Benchmark for NdNiGa2 (Cmmm)

### Volume
| source | value | notes |
|---|---|---|
| measured | 19.02 Å³/atom | diffraction |
| BEEF-vdW | 19.53 Å³/atom | calculated |
| r2SCAN meta-GGA | 18.87 Å³/atom | calculated |
| DFT (PBE) | 19.29 Å³/atom | calculated |
| r²SCAN+rVV10 | 18.65 Å³/atom | calculated |